Formula; Symmetry; System; experiment; Functional; Remark; Result
BiB2O3F3; P1, no. 1; -; -; HSE06 hybrid DFT; -; volume 13.4 Å³ per atom
BaFeOSI; C2/m, no. 12; -; -; r2SCAN meta-GGA; -; net magnetization 0.00 μ_B/atom
Hg2TeSe; P-4m2, no. 115; -; -; r²SCAN+rVV10; -; volume 31.8 Å³ per atom
BaLu2O4; Cmcm; -; -; HSE06 hybrid DFT; -; theoretical minimum direct energy gap 4.42 eV
Pr2Co2Al; Immm, no. 71; -; volume 20.26 Å³/atom (diffraction); DFT (PBE); -; volume 20.3 Å³ per atom
RbCrCl3; Cmcm, no. 63; -; -; HSE06 hybrid DFT; -; "theoretical minimum direct energy gap 3.11 eV; D_calc 2.91 g/cm^3"
TiMnCo3Sn2; R-3m, no. 166; -; -; r2SCAN meta-GGA; -; "D_calc 8.13 g/cm^3; cohesive energy 4.28 eV per atom; N(E_F) 0.326 per eV per atom"
Li3GaAs2; Pn-3m; -; -; r2SCAN meta-GGA; -; volume 17.9 Å³ per atom
thortveitite-type Sc2Ge2O7; C2/m; -; -; r2SCAN meta-GGA; -; net magnetization 0.00 μ_B/atom
Ra4TiSi3O12; P1, no. 1; -; -; HSE06 hybrid DFT; -; volume 17.7 Å³ per atom
YZrRh2; Fm-3m, no. 225; -; -; r2SCAN meta-GGA; -; "shear elastic modulus 26 GPa; Young's modulus (Y) 74 GPa"
TlI7; Pbam, no. 55; -; -; r²SCAN+rVV10; -; "D_calc 5.54 g/cm^3; cohesive energy 1.73 eV per atom"
CaMgTl2; Fm-3m, no. 225; -; -; r2SCAN meta-GGA; -; "D_calc 7.57 g/cm^3; E_compound − E_competing phases -26 meV/atom; cohesive energy 2.32 eV per atom; N(E_F) 0.22 per eV per atom"
Cd2O(OH)2; P-3m1, no. 164; -; -; r²SCAN+D3; -; net magnetization 0.00 μ_B/atom
FeBe2H6; Fm-3m, no. 225; -; -; r2SCAN meta-GGA; -; volume 5.2 Å³ per atom
K2PtP2; Cmcm; -; -; r2SCAN meta-GGA; -; volume 26.4 Å³ per atom
TlLu(SeO4)2; P-3m1, no. 164; -; -; r2SCAN meta-GGA; -; net magnetization 0.00 μ_B/atom
MgSiO2(OH)2; Pm, no. 6; -; -; r²SCAN0; -; formation energy per atom -2.24 eV per atom
Cs2Np2O7; C2/m, no. 12; -; -; r2SCAN meta-GGA; -; "maximum local moment m_max 0.85 Bohr magnetons; net magnetization 0.00 T; E(lowest non-FM order) − E(FM) -7 meV per magnetic atom"
CrMoO3; R3c, no. 161; -; -; r2SCAN meta-GGA; -; "maximum local moment m_max 2.20 Bohr magnetons; net magnetization 0.00 T; E(lowest non-FM order) − E(FM) -176 meV per magnetic atom"
Sr2Ca3N6; C2/m, no. 12; spin-paired calculation; -; r2SCAN meta-GGA; -; "D_calc 3.57 g/cm^3; cohesive energy 4.22 eV per atom; N(E_F) 0.22 per eV per atom"
YMgCu; P-62m, no. 189; -; -; DFT (PBE); -; "D_calc 4.55 g/cm^3; E_compound − E_competing phases -2 meV/atom; cohesive energy 3.30 eV per atom; N(E_F) 0.83 per eV per atom"
CsRbO; R3m; -; -; r2SCAN meta-GGA; -; "D_calc 4.12 g/cm^3; E_compound − E_competing phases 19 meV/atom; cohesive energy 2.49 eV per atom"
MnSeS; Pmn21; -; -; r2SCAN meta-GGA; -; "largest altermagnetic band splitting 0.38 eV; average altermagnetic spin splitting 0.075 eV; stabilization energy of the best altermagnetic state over the best non-altermagnetic state 24.0 meV per magnetic atom"
NaAlCrF6; P-421m, no. 113; -; -; r²SCAN+U; the magnetic order is undecided; net magnetization 0.44 μ_B/atom
Fe3BO6; Pnma, no. 62; -; -; r²SCAN+U; -; "shear elastic modulus 94 GPa; Young's modulus (Y) 244 GPa"
FeAu(CN)2; R3m; -; -; r2SCAN meta-GGA; -; formation energy per atom 0.45 eV per atom
CsGaCl4; P21/m; -; -; optB86b-vdW; -; formation energy per atom -1.72 eV per atom
KAuO2 (potassium aurate); Cmce, no. 64; -; -; r²SCANh; -; theoretical VBM–CBM gap 2.98 eV
CsCdP; P213, no. 198; -; -; r²SCAN+rVV10; -; formation energy per atom -0.42 eV per atom
RhTeCl; P63/mmc, no. 194; -; RhTeCl (C2/m): highest zone-centre phonon 252 cm⁻¹ (powder, film, 295 K, far-infrared transmission); r²SCAN+rVV10; without LO-TO splitting; highest phonon wavenumber at q = 0 (without LO–TO splitting) 270 cm-1
MgTiSeCl3; P21/m, no. 11; -; -; r²SCAN+U+rVV10; -; D_calc 3.14 g/cm^3